| Compound | Space group | Case | Method | Remark | Top optical phonon [cm-1] | observed |
|---|---|---|---|---|---|---|
| AlBN2 | P3m1 | -3% biaxial strain in the (0001) plane | DFT-PBEsol | without LO-TO splitting | 1030 | - |
| defect chalcopyrite cadmium thiogallate | - | - | DFT-PBE | without LO-TO splitting | 341 | highest zone-centre phonon = 367 cm⁻¹ (infrared reflectivity) |
| GaAlS₃ | Cm | - | SevenNet-0+D3(BJ) (machine-learned potential) | without LO-TO splitting | 444 | - |
| ScInN₂ | Cm | - | MACE-MPA-0 (machine-learned potential) | without LO-TO splitting | 547 | - |
| Li₃InAs₂Mo₂O₁₄ | P-1 | - | MACE-MPA-0 (machine-learned potential) | without LO-TO splitting | 899 | - |
| hexagonal-diamond Ge | P63/mmc | - | PET-MAD-S 1.6 (machine-learned potential) | without LO-TO splitting | 291 | highest zone-centre phonon = 299 cm⁻¹ (4-layer polytype, powder, Raman) |
| AuLi4 | R-3m | - | PET-OMAD-S (machine-learned potential) | without LO-TO splitting | 361 | - |
| cubic perovskite strontium hafnate | - | - | rev-vdW-DF2 | without LO-TO splitting | 558 | - |
| CaAuAs | P63/mmc | -1% biaxial strain in the (10-10) plane | DFT-PBEsol | without LO-TO splitting | 221 | - |
| WTiSi2 | Pmm2 | - | PET-MAD-S 1.6 (machine-learned potential) | without LO-TO splitting | 421 | - |
| RbAuSe | Cmcm | - | DFT-PBEsol | without LO-TO splitting | 236 | - |
| MgPbZn3S5 | R3m | - | PET-MAD-S 1.6 (machine-learned potential) | without LO-TO splitting | 376 | - |
| kalsilite (KAlSiO₄) | P6₃ | +2% biaxial strain in (0001), no Poisson relaxation | DFT-PBEsol | without LO-TO splitting | 1091 | - |
| pyrite platinum diphosphide | - | under biaxial strain of +3% in the (001) plane | DFT-PBEsol | without LO-TO splitting | 468 | - |
| SrCd₂Ag | P4/mmm | with the lattice vectors of SrIn₂Ag | PET-OMat-S (machine-learned potential) | without LO-TO splitting | 98 | - |
| SiGe | Pmma | - | GFN1-xTB (tight binding) | without LO-TO splitting | 434 | Si0.5Ge0.5 (diamond-type random alloy, Fd-3m): highest zone-centre phonon = 490 cm⁻¹ (film, 300 K, Raman scattering) |
| InAlPSb | R3m | - | MACE-MPA-0 (machine-learned potential) | without LO-TO splitting | 410 | - |
| Si₃Ge₅ | Pmm2 | +1.5% biaxial strain in (100), no Poisson relaxation | PET-OMat-S (machine-learned potential) | without LO-TO splitting | 428 | - |
| marcasite-type RuP2 | Pnnm | -3% biaxial strain in the (100) plane | DFT-PBEsol | without LO-TO splitting | 536 | - |
| tiemannite (mercuric selenide) | - | - | PET-OMat-S (machine-learned potential) | without LO-TO splitting | 114 | highest zone-centre phonon = 132 cm⁻¹ (far-infrared reflectivity) |
| SnPt3 | Pm-3m | on the lattice of VPt3 | DFT-PBEsol | without LO-TO splitting | 230 | - |
| GaAlAsSb | Pm | - | SevenNet-0 (machine-learned potential) | without LO-TO splitting | 310 | - |
| Ba₂SrTi₃O₉ | Pmm2 | - | SevenNet-l3i5+D3(BJ) (machine-learned potential) | without LO-TO splitting | 736 | - |
| Sn₃Ge₃N₈ | Imm2 | - | MACE-MPA-0+D3(BJ) (machine-learned potential) | without LO-TO splitting | 755 | - |